* FeSb2, (010) film, thickness t ≈ 13 Å: GGA-PBEsol (remark: doubtful) unit cell dimension a 3.118 Å, cell length b 5.773 Å, average nearest-neighbor distance 2.496 Å, vertical distance between the top and bottom atoms 11.62 Å
* triclinic Ga5InN6 in P1: r²SCAN unit cell dimension a 3.241 Å, cell length b 5.280 Å, c 8.623 Å
* alpha-CW, biaxially strained by -3% in the (0001) plane: GGA-PBE unit cell dimension a 2.836 Å, c 2.881 Å [measured: unstrained CW (P-6m2): a = 2.906, c = 2.837 Å (X-ray diffraction)]
* tetragonal BiO2Y2 in I4/mmm: GGA-PBEsol unit cell dimension a 3.837 Å, c 13.35 Å, D_calc 7.078 g cm⁻³, average nearest-neighbor distance 2.471 Å, shortest nearest-neighbor distance 2.209 Å [measured: a = 3.873, c = 13.264 Å (ThCr2Si2 type, polycrystal, nominal O content x = 1.6, excess interstitial O, powder XRD Rietveld)]
* monoclinic HfTi2 in C2/m: GGA-PBEsol unit cell dimension a 5.130 Å, cell length b 8.939 Å, c 5.088 Å, D_calc 8.265 g cm⁻³, average nearest-neighbor distance 2.909 Å, β (conventional cell) 109.2 °
* monoclinic P2W in C2/m: r²SCAN unit cell dimension a 8.483 Å, cell length b 3.189 Å, c 7.475 Å [measured: a = 8.49, b = 3.162, c = 7.456 Å (alpha, monoclinic OsGe2-type, single crystal, single-crystal X-ray diffraction, on the paper's own axes)]
* orthorhombic HfN3P in Amm2, Ge substitutional on P, 1/6 substitution: r²SCAN unit cell dimension a 2.996 Å, cell length b 5.509 Å, c 8.767 Å, ⟨d⟩ from the doped site to its 4 NNs 1.873 Å, volume change per atom 2.303 %
* trigonal MoS2Se2V in P3m1, Sb substitutional on Se (next to 3 Mo), 1/8 substitution: PBE+D3(BJ) unit cell dimension a 3.220 Å, c 12.16 Å, ⟨d⟩ from the doped site to its 3 NNs 2.773 Å, volume change per atom 0.127 %
* monoclinic Co2Ni3Si10 in C2/m: GGA-PBE unit cell dimension a 6.600 Å, cell length b 3.810 Å, c 15.74 Å
* thenardite (Na2O4S) in Fddd, Pt substitutional on Na, 1/8 substitution: r²SCAN unit cell dimension a 5.893 Å, cell length b 9.824 Å, c 12.08 Å, ⟨d⟩ from the doped site to its 6 NNs 2.537 Å, volume change per atom 1.016 %
* zinc-blende CdTe in F-43m: GGA-PBEsol unit cell dimension a 6.490 Å, D_calc 5.833 g cm⁻³, average nearest-neighbor distance 2.810 Å, shortest nearest-neighbor distance 2.810 Å [measured: a = 6.481 Å (cubic), density = 6 g/cm³ (300 K)]
* monoclinic CSi in Cm: r²SCAN unit cell dimension a 10.49 Å, cell length b 3.037 Å, c 7.769 Å